[r2SCAN] L12 titanium trialuminide: formation energy = -0.42 eV per atom; vs lab value: TiAl3 (I4/mmm): formation enthalpy = -147.7 kJ/mol (298 K, direct reaction calorimetry)
[MACE-MPA-0 (machine-learned potential)] silver palladium germanide Ag₄Pd₄Ge [I4/mmm]: C44 = 39.33 GPa, ν_VRH = 0.368, polycrystalline longitudinal sound velocity = 3.777 km/s, transverse acoustic velocity v_T in polycrystalline form = 1.723 km/s, elastic-constant Debye temperature T_D = 227.4 K
[MACE-MPA-0 (machine-learned potential)] Hf3ScAg4 [I4mm]: bulk modulus B = 112 GPa
[r2SCAN] ordered MgSn₀.₅Ge₀.₅As₁.₅P₀.₅ [P1]: static relative permittivity = 11.8
[PET-OMAD-S (machine-learned potential)] ZrTi4C5 [I4/m]: average volume per atom = 10.5 Å³/atom
[r2SCAN] zincblende gallium(III) nitride [F4̄3m], applied [110]–[001] shear of +3.6%: energy difference ΔE with respect to the unstrained lattice = 7.503 meV per atom, stress in shear = 5.755 GPa
[r²SCAN-L] ordered RbNa₀.₅Li₀.₅Se [P4̄m2]: hole effective mass (harmonic mean over directions) = 1.187 m₀
[PET-OMat-S (machine-learned potential)] ZnCd3Zr4Bi4 [I4mm] (remark: without LO-TO splitting): ω_max(Γ) = 197 cm^-1